DFT results

| formula | symmetry | case | method | remark | result | experiment |
|---|---|---|---|---|---|---|
| Ti2CuZnSi4 | P-4m2, No. 115 | biaxially strained by +1.2% in the (110) plane | DFT-PBEsol | - | computed band gap Eg 0.0 eV | - |
| ZrVSiGe | Pm | - | PET-MAD-S 1.6 (machine-learned potential) | - | volume 16 Å3/atom | - |
| bcc elemental silver | - | - | MACE-MPA-0 (machine-learned potential) | - | elastic stiffness c11 76.21 GPa; elastic stiffness c12 81.26 GPa; elastic stiffness c44 56.65 GPa | - |
| cubic monostrontium ruthenate | - | - | vdW-DF-cx | not the ground state | magnetic moment per atom 0.3 Bohr magnetons per atom | SrRuO3 (orthorhombic distorted perovskite (GdFeO3 type), Pnma): saturation moment per atom = 0.28 μB (high-field magnetization) |
| GaSc4N5 | R-3m | - | DFT-PBEsol | doubtful: the gap is so narrow that the bands may be inverted | conduction-band effective mass 0.29 m0 | - |
| rhombohedral LaGaO3 | R-3c | - | PET-OMAD-S+D3(BJ) (machine-learned potential) | without LO-TO splitting | maximum zone-center phonon frequency (no LO-TO splitting) 693 cm-1 | - |
| KO4Cl | F-43m, No. 216 | - | PBEsol+D3(BJ) | - | minimum optical phonon frequency ω_min at the Γ point (imaginary modes negative) -96.24 cm-1 | - |
| boron monophosphide (BP) | - | isolated sheet | PET-OMat-S (machine-learned potential) | - | minimum optical phonon frequency ω_min at the Γ point (imaginary modes negative) 295.2 cm-1 | - |
| gold monobromide (AuBr) | - | isolated sheet, strained +2% along both in-plane axes | DFT-PBE | - | avg. NN distance rNN 2.479 Å; vertical distance between the top and bottom atoms 3.914 Å; distance from bromine to the closest atom in its first coordination shell 2.479 Å; maximum first-shell bond length around bromine 2.479 Å | - |
| ordered Mg0.5Zn0.5O | P-4m2, No. 115 | - | HSE06@PBE | - | computed minimum direct band gap 3.739 eV | Mg0.5Zn0.5O (alloy, P63mc): band gap = 4.5 eV (film) |
| HfSn3Se8 | Pm-3m, No. 221 | P = 4 GPa | RPBE | - | density of states N(E) averaged over approximately EF ± 0.4 eV 0.677 states/eV per atom | - |
| InFe3O6 | R3, No. 146 | - | DFT-r2SCAN | - | magnetic moment per atom 0.5 Bohr magnetons per atom | - |
| ZrSi5N8 | I-4 | - | DFT-r2SCAN | doubtful: it includes the strain energy of another functional's geometry | enthalpy of formation -1.2 eV/atom | - |
| Nb4Te3 | R-3m | - | rVV10 | - | computed band gap Eg 0.0 eV | - |
| barium nitridoborate (Ba3B2N4) | P212121, No. 19 | (001)-plane biaxial strain: +2.4%, cell clamped out of plane | DFT-PBEsol | - | avg. NN distance rNN 1.819 Å; distance from boron to the closest atom in its first coordination shell 1.346 Å; maximum first-shell bond length around boron 1.359 Å | - |
| fcc aluminium | - | - | EAM (force field) | - | Voigt–Reuss–Hill shear modulus 25.65 GPa; polycrystalline Young's modulus (Hill) 69.06 GPa; elastic stiffness c11 104.6 GPa; elastic stiffness c12 59.97 GPa; elastic stiffness c44 28.16 GPa; Poisson's ratio (Hill) 0.346 | shear modulus = 25 GPa, Young's modulus = 69 GPa (wire), C11 = 108 GPa (fcc, single crystal, 298 K), C12 = 61.3 GPa (cubic, single crystal, 298 K), C44 = 28 GPa (fcc, single crystal, 298 K), Poisson's ratio = 0.35 (293 K) |
| TaVS5 | Pm, No. 6 | P = 9 GPa | DFT-PBEsol | - | density of states N(E) averaged over approximately EF ± 0.2 eV 0.487 states/eV per atom | - |
| MgZn2S2Se | P3m1, No. 156 | - | DFT-PBEsol | - | mass per unit volume 3.858 g/cc; avg. NN distance rNN 2.355 Å; unit cell dimension a 3.920 Å; c 9.642 Å; mean distance between the zinc site and the 4 closest atoms 2.379 Å | - |
| ordered Sn0.5Si0.5O2 | Cmmm, No. 65 | biaxially strained by -3% in the (100) plane | GW (G₀W₀@LDA) | - | computed minimum direct band gap 4.877 eV | - |
| Co2Ni3Cu3 | P4mm, No. 99 | biaxially strained by +1% in the (110) plane | DFT-PBEsol | - | volume 11 Å3/atom | - |
| scandium orthotantalate (ScTaO4) | Cmmm, No. 65 | - | DFT-PBE | doubtful | conduction-band effective mass 0.86 m0 | - |
| elemental gallium-II | I-43d, No. 220 | biaxially strained by +1% in the (111) plane | PET-OMAD-S (machine-learned potential) | - | volume 18 Å3/atom | unstrained Ga (Cmcm): volume = 18.68 Å³/atom (257 K, diffraction) |
| FeTaN2 | P-6m2, No. 187 | - | DFT-PBE | - | density of states N(E) averaged over approximately EF ± 0.2 eV 0.333 states/eV per atom; average Fermi velocity 1.881 10⁵ m/s; spin polarisation in the vicinity of the Fermi level 45.54 %; maximum local spin moment 3.024 μ_B | - |
| TiVWGe6 | P2 | +2.4% uniaxial strain along [010] | DFT-r2SCAN | - | density of states N(E) averaged over approximately EF ± 0.2 eV 0.455 states/eV per atom | - |